FeGaI6 (Cm) | rev-vdW-DF2 | largest spin moment on one atom 3.475 μB
Ge5Si4C (Imm2), (001) in-plane biaxial strain of -0.5% | SevenNet-l3i5 (machine-learned potential) | energy relative to the unstrained cell 0.311 meV/atom | mean in-plane stress, positive in tension -0.499 GPa
UGeO4 (I4_1/amd) | r²SCAN | volume 13.6 Å³ per atom [observed: UGeO4 (I41/a): volume 12.09 Å³/atom (diffraction)]
Rb2K2MgP2 (R-3m) | M06-2X | calculated band gap 2.54 eV
La3In3Se2S4 (P1) | PET-OMAD-S (machine-learned potential) | bulk modulus 28 GPa
Mg2Au5P2 (P4/mmm) | MS-B86bl | energy of formation -0.19 eV per atom
CsRb2MnO4 (I-42m), at 1 gigapascals | LDA | largest spin moment on one atom 1.528 μB
Mo6Al7 (R-3m), uniaxial [0001] strain of -1% | GGA-PBEsol | volume 14.6 Å³ per atom
ZnGaNO (Pca21) | GGA-PBEsol (remark: doubtful) | reflectance at 589 nm 16.27 % | extinction coefficient at 589 nm 0.257
HfTi3SiC2 (Cmcm) | GGA-PBEsol | density of states within about 0.4 eV of the Fermi level 0.472 states/eV per atom | shear modulus (Hill average) 115.8 GPa | Young's modulus (Hill average) 288.5 GPa | Poisson's ratio (Hill average) 0.246 | longitudinal speed of sound in a polycrystal 7.119 km/s | transverse speed of sound in a polycrystal 4.133 km/s
Ba4Au2BiP (Pmmm), +1.12% shear strain between [001] and [010] | r²SCAN | energy relative to the unstrained cell 0.220 meV/atom | shear stress 0.185 GPa
C6Al2Cl10N2S4 (P-1), at 3 gigapascals | HSE06+D3 | calculated smallest direct gap 1.589 eV